A free-standing 2D crystal of thallium iodide (biaxial strain ε_∥ = +3%) was studied in PBE0@PBE, where its computed band gap equals 4.3 eV. Within PBE, tetragonal barium titanate (biaxially strained by +0.8% in the (100) plane) (remark: doubtful: it includes the strain energy of another functional's geometry) is found to have an energy relative to the unstrained cell of -3.704 meV/atom. Bi₃SbSTe₅ [P1, #1] was studied in GLLB-SC, where its mean electron effective mass equals 0.17 m_e. rubidium tetrachlorocuprate [Cmce, #64] (biaxially strained by +1% in the (001) plane) was studied in PBEsol, where its volume equals 28 Å³/atom. In experiments on unstrained Rb2CuCl4 (Cmce), the volume is 28.70 Å³/atom (diffraction). Within PBEsol+U, sodium manganese dioxide [P1̄, #2] is found to have a net magnetic moment of 0.0 μB/atom. YAuO3 [R32] was studied in MACE-MPA-0 (machine-learned potential), where its volume equals 14 Å³/atom. ZnHgSSe [P3m1, #156] was studied in CHGNet 0.3.0+D3(BJ) (machine-learned potential), where its elastic constant C11 equals 74.58 GPa, its elastic constant C12 equals 53.15 GPa, its elastic constant C13 equals 55.65 GPa, its elastic constant C33 equals 82.96 GPa and its elastic constant C44 equals 0.42 GPa. Ti2NbVO8 [Cm] (+2% biaxial strain in the (001) plane) was studied in PBE+U, where its net magnetic moment equals 0.2 μB/atom. PtHfS₂Se₂ [P3m1, #156] (-1% uniaxial deformation along [11̄00]) was studied in r2SCAN+D3(BJ), where its computed smallest direct gap equals 1.518 eV. Within rev-vdW-DF2, Mo₃VSe₅Te₃ [P3m1, #156] is found to have a density of 6.974 g/cm³, a mean distance to the nearest neighbour of 2.580 Å, a lattice constant a of 3.395 Å, a lattice constant c of 26.63 Å and a mean distance from the V site to its 6 nearest neighbours of 2.587 Å. Within PBEsol, RuWO₄ [P4̄2₁m, #113] is found to have a volume of 11 Å³/atom. Within PBE, TiZrN₂O [Cc, #9] (biaxially strained by -3% in the (001) plane) is found to have a volume of 11 Å³/atom.